Calculated properties

At the MS-PBEl level, YCd₂Ga₂ in I4/mmm (remark: doubtful: it includes the strain energy of another functional's geometry) shows a formation energy of -0.27 eV per atom.
According to rVV10, C₁₆H₁₁BrO in P2₁/c (3 GPa) (remark: doubtful: the cell isn't fully relaxed) has a hole mass (harmonic mean over directions) of 2.871 m_e.
At the rVV10 level, C5H10N10S2 in P-1 (remark: doubtful: two programs disagree under rVV10) shows a hole mass (harmonic mean over directions) of 6.164 m_e.
At the PET-OMat-S (machine-learned potential) level, Mn₃Au₅ in P4/mmm shows a bulk modulus of 116 GPa.
According to GW (G₀W₀@PBE), C₆H₆BFO₂ in P2₁/c ((010) plane strained biaxially by -1%) has a calculated band gap of 6.34 eV.
According to r²SCAN+rVV10, SrMnZnP in P4/nmm (remark: doubtful: it includes the strain energy of another functional's geometry) has a formation energy of -0.57 eV per atom.
At the r²SCAN+rVV10 level, Hf₂SnS₆ in P3̄m1 shows a formation energy of -1.45 eV per atom.
At the MACE-MPA-0+D3(BJ) (machine-learned potential) level, In2Si2O7 in Fd-3m (+2% biaxial strain in the (001) plane) shows a volume of 10.0 Å³ per atom. Experimentally, unstrained In2Si2O7 (C2/m) has a volume of 11.89 Å³/atom (300 K, diffraction).
According to GGA-PBEsol, Ni4CoAl5 in P4/mmm has a density of states within about 0.2 eV of the Fermi level of 0.461 states/eV per atom.
At the r²SCAN+D3(BJ) level, Pt₂S₃ in R3̄m (1.5 GPa) shows a volume of 17.3 Å³ per atom.
At the SevenNet-0 (machine-learned potential) level, SrSiOSe2 in P212121 shows a shear modulus (Hill average) of 14.70 GPa, a Young's modulus (Hill average) of 37.11 GPa, a Poisson's ratio (Hill average) of 0.262, a longitudinal speed of sound in a polycrystal of 3.409 km/s, a transverse speed of sound in a polycrystal of 1.935 km/s and an elastic Debye temperature of 220.6 K.
According to optPBE-vdW, PdSe in R3̄m (cell parameters taken from PtSe) has a calculated band gap of 0.00 eV. In experiments on unstrained PdSe (P42/m), the band gap is 0.2 eV (thermal gap).
According to GGA-PBEsol, CuBGe4N4 in P-43m has a calculated smallest direct gap of 1.276 eV.
According to PET-OMat-S (machine-learned potential), Ta₅Rh₄Co in P4/mmm has a lowest optical phonon at the zone centre (negative if imaginary) of 42.42 cm⁻¹.
At the GGA-PBEsol level, InB₆As₇ in R3 shows a formation energy of 0.09 eV per atom.
According to r²SCAN, Ba₄Zr₃O₁₀ in I4/mmm (remark: doubtful) has a hole mass (harmonic mean over directions) of 1.487 m_e.
According to PET-OMat-S (machine-learned potential), Zr₃TaNb₈ in R3m ((101̄0) plane strained biaxially by +0.5%) has a volume of 20.0 Å³ per atom.
At the r²SCAN level, BaAl₄S₇ in C2/c shows a formation energy of -1.51 eV per atom.
According to SCAN+rVV10, ordered MnSe₀.₅Te₀.₅ in Pmmn ((001) plane strained biaxially by +3%) (remark: not the ground state) has a density of states within about 0.2 eV of the Fermi level of 0.135 states/eV per atom, a spin polarisation near the Fermi level of 70.86 % and a largest spin moment on one atom of 4.528 μB.
According to r²SCAN, SrCuSF in P4/nmm (uniaxial strain ε = -1.2% along [001]) has an onset of strong absorption (10 per μm) of 3.210 eV, a reflectance at 589 nm of 18.56 %, a refractive index at 589 nm of 2.514, an extinction coefficient at 589 nm of 0.023, a refractive index at 193 nm of 1.989 and an extinction coefficient at 193 nm of 0.771.
According to SevenNet-0 (machine-learned potential), ScAgZn₆ in P4/mmm (remark: doubtful: it relaxed to a cell whose proportions differ from the given one's by over 8%) has a volume of 16.2 Å³ per atom.
At the optB88-vdW level, GaNbO₄ in P1 (P1 ordering, 65% unlike pairs) (remark: doubtful: it includes the strain energy of another functional's geometry) shows a formation energy of -2.58 eV per atom.
At the r²SCAN level, Li₅NBr₂ in Immm (remark: doubtful) shows a hole mass (harmonic mean over directions) of 4.759 m_e.
According to r²SCAN, Ca3Ti2O7 in Cmc21 (+1.5% biaxial strain in the (001) plane) has a longest distance from O to its first shell of neighbours of 1.991 Å and a strain normal to the (001) plane of -1.427 %.